Computed values

With r²SCAN, we obtain for tetragonal K4Cd4As2BiSb [I4mm, no. 107] a mean atomic volume of 30.3 A^3/atom.

Calculations on antiperovskite Ba3SnO with PBEsol yield a v_L (polycrystal) of 3.704 km/s, a polycrystalline shear wave velocity of 2.215 km/s and a Debye temperature from elastic constants of 230.4 K.

With HSE06, we obtain for Sr2ScPt4Ga3 [P-4m2] a calculated E_g of 0.00 eV.

With MACE-MPA-0 (machine-learned potential), we obtain for orthorhombic Ta2PdPtGe2 (tantalum palladium platinum germanide) [Pmc21, no. 26] a lowest optical phonon frequency at Γ (imaginary shown as negative) of 55.75 cm-1.

With LDA, we obtain for trigonal CdHgZnS3 (cadmium mercury zinc sulfide) [P3m1, no. 156] a Debye temperature from elastic constants of 195.8 K.

Calculations on cubic SrTiO3 (-2.4% biaxial strain in the (111) plane) with SevenNet-l3i5 (machine-learned potential) yield a mean atomic volume of 11.9 A^3/atom. Experiment gives unstrained SrTiO3 (Pm-3m) a volume of 11.91 Å³/atom (diffraction).

Calculations on hexagonal Zr4InSiC2 [P-6m2, no. 187] with MS2 (remark: doubtful: it includes the strain energy of another functional's geometry) yield a ΔE_f of -0.79 eV atom⁻¹.

With GFN1-xTB (tight binding), we obtain for rhombohedral Si5CSn4 [R3m, no. 160] (+1% biaxial strain in the (11-20) plane, other dimensions held) an E(ε) − E(0) of 2.276 meV/atom and a mean in-plane stress σ_∥ (positive = tensile) of 1.615 GPa.

With PBEsol, we obtain for MoP2 [Cmc21] (at 9 GPa) a near-Fermi-level density of states (DOS, window half-width ≈ 0.2 eV) of 0.157 states/eV per atom.

Calculations on tetragonal FePd5Sb (iron palladium antimonide) [P4/mmm, no. 123] (-2.25% uniaxial strain along [110]) with PBEsol yield a length of lattice vector a of 3.869 Å, a c lattice constant of 7.427 Å, a density ρ of 10.60 g/cm3, an average nearest-neighbour interatomic distance of 2.672 Å, a shortest Sb–neighbor distance in the first coordination shell of 2.659 Å and a maximum first-shell Sb–neighbour separation r_max of 2.659 Å.

With r²SCAN, we obtain for monoclinic ZrTi3O8 (zirconium titanium oxide) [Pm, no. 6] (+1.2% uniaxial strain along [010]) a length of lattice vector a of 4.927 Å, a length of lattice vector b of 3.087 Å, a c lattice constant of 9.662 Å, a density ρ of 4.101 g/cm3, an average nearest-neighbour interatomic distance of 1.947 Å and a shortest Ti–neighbor distance in the first coordination shell of 1.880 Å.

Calculations on hexagonal W2TiS6 (tungsten titanium sulfide) [P-6m2, no. 187] with MS1 (remark: doubtful: it includes the strain energy of another functional's geometry) yield a ΔE_f of -0.89 eV atom⁻¹.